compound, symmetry, case, expt., theory, atomic volume [Å3/atom]
zinc-blende GaP, "F-43m, no. 216", -, volume = 20.24 Å³/atom (diffraction), PBE+D3(BJ), 20.2
HgCdTe2, "P6_3mc, no. 186", -, -, MACE-MPA-0 (machine-learned potential), 36.9
Sn2GeSeTe2, "P-3m1, no. 164", -, -, AM05, 27.8
RuRh, "C2, no. 5", "(010) biaxial strain, ε = +1%", -, DFT (PBEsol), 13.6
Al2TaNbO8, "Cm, no. 8", "(001) biaxial strain, ε = -3%", -, DFT (PBE), 12.0
PbTiTa2Se8, "Cm, no. 8", "(001) biaxial strain, ε = +2.4%", -, DFT (PBEsol), 27.3
TaWMo2As4, "Pmm2, no. 25", -, -, PET-MAD-S 1.6 (machine-learned potential), 16.5
Ni2CuAg, "F-43m, no. 216", -, -, DFT (PBEsol), 12.2
In3BN4, P3m1, -, -, DFT-LDA, 12.7
3C-Ag, -, -, volume = 17.06 Å³/atom (diffraction), SCAN, 17.1
In2NP, "R3m, no. 160", "(0001) biaxial strain, ε = +2%", -, PET-OMAD-S (machine-learned potential), 20.7
Y2ScAlO6, "P-6m2, no. 187", -, -, MS2, 12.7
Sr2TiSnO6, "Fm-3m, no. 225", -1.6% axial strain in the [110] direction, -, rigid-ion Morse (force field), 12.6
ScMnNi4In2, "R-3m, no. 166", "(0001) biaxial strain, ε = -0.75%", -, MACE-MPA-0 (machine-learned potential), 14.6
ilmenite-type ZnGeO3, R-3, -, -, PBEsol+D3(BJ), 9.9
Al2Cu, "P-3m1, no. 164", -, Al2Cu (I4/mcm): volume = 14.96 Å³/atom (diffraction), r2SCAN meta-GGA, 14.3